First-principles data

Crystal; Space group; Case; experiment; Method; Theoretical smallest direct gap [eV]
GeAs2Te4; No. 166; uniaxially strained by -2% along [11-20]; -; r2SCAN+rVV10; 0.282
SnO; No. 186; fixed PbO cell; unstrained SnO (P4/nmm): smallest direct gap 2.27 eV; HSE06 hybrid DFT; 2.597
cubic perovskite TaKO3; -; -; smallest direct gap 4.15 eV (295 K, spectroscopic ellipsometry); r2SCAN0; 5.235
C12H6Se6; C2/c; -; -; B3LYP; 2.094